Computed values

[r²SCAN] NaEu2SbO6 (space group R3, rhombohedral): net spin moment = 1.20 Bohr magnetons per atom
[GGA-PBE] CsLiVTe2 (space group I-4m2, tetragonal): ΔH_f = -0.68 eV/atom
[PBE force theorem, Monte Carlo] L12 Fe3Ga, transition: Curie: Curie temperature from the magnetic force theorem = 1350 K [experiment: Fe3Ga (Fm-3m): Curie temperature 720 K]
[r²SCAN] LiCoF4 (space group Cc, monoclinic): decomposition energy (negative if stable) = 22 meV/atom
[r²SCAN] NaCuMn2F8 (space group P-1, triclinic): site magnetic moment (max.) = 4.00 μ_B, saturation magnetization = 0.62 T, magnetic energy difference ΔE = E_other − E_FM (lowest-energy other order) = -41 meV per magnetic atom
[r²SCAN] PdB (space group P63/mmc, hexagonal): bulk modulus K = 217 GPa
[r2SCAN+U] ordered Cs0.5Rb0.5NiF3 (space group Fm-3m, cubic): ρ_calc = 5.27 g/cm3, decomposition energy (negative if stable) = 34 meV/atom
[r2SCAN+rVV10] CsRbPa2S6 (space group P4/mmm): volume per atom = 29.0 Å³/atom
[r²SCAN] Hf2AsTe (space group R3m, rhombohedral): volume per atom = 21.8 Å³/atom
[HSEsol] Fr2TlScCl6 (space group P21, monoclinic): calculated minimum direct band gap = 5.13 eV, calculated band gap with SOC = 4.94 eV, ρ_calc = 4.35 g/cm3, decomposition energy (negative if stable) = 32 meV/atom
[r2SCAN+U] LiMn4O8 (space group P2/m, monoclinic): ρ_calc = 4.64 g/cm3
[a study of an altermagnet's splitting in HSE06 (with r2SCAN+U's k-mesh correction)] alpha-Mn2SiO4 (remark: from a coarse k-mesh): average altermagnetic spin splitting (HSE06) = 0.019 eV
[GGA-PBE] CsRuP (space group P4/nmm, tetragonal): volume per atom = 34.0 Å³/atom
[GGA-PBE] L10 MnNi (space group P4/mmm, tetragonal): net spin moment = 0.00 Bohr magnetons per atom
[r²SCAN] KBS2O8 (space group P1): ΔH_f = -1.75 eV/atom
[r²SCAN] V2FeSi2 (space group P4/mbm, tetragonal): volume per atom = 12.7 Å³/atom
[r²SCAN] Er2Al3Si2 (space group C2/m, monoclinic) (remark: 4f moments left out): net spin moment = 0.00 Bohr magnetons per atom
[HSE] LuAgF4 (space group P-1, triclinic): ΔH_f = -3.17 eV/atom
[HSE] RbAu2Br7 (space group C2/c): calculated minimum direct band gap = 1.65 eV
[r2SCAN+rVV10] Pb2TeSe (space group R-3m): ρ_calc = 8.17 g/cm3, decomposition energy (negative if stable) = 8 meV/atom, cohesive energy of the solid = 3.40 eV/atom
[HSE06+D3] LuOBr (space group P4/nmm, tetragonal): calculated bandgap energy = 5.42 eV
[r²SCAN] Sr2HfGeO6 (space group R-3, rhombohedral): ρ_calc = 7.05 g/cm3, cohesive energy of the solid = 6.17 eV/atom
[r²SCAN] ScNiSi2 (space group Cmcm, orthorhombic): ρ_calc = 4.72 g/cm3, decomposition energy (negative if stable) = 97 meV/atom, cohesive energy of the solid = 5.18 eV/atom, DOS at E_F = 0.60 per eV per atom
[r2SCAN+rVV10] EuBrCl (space group Pnma): volume per atom = 26.2 Å³/atom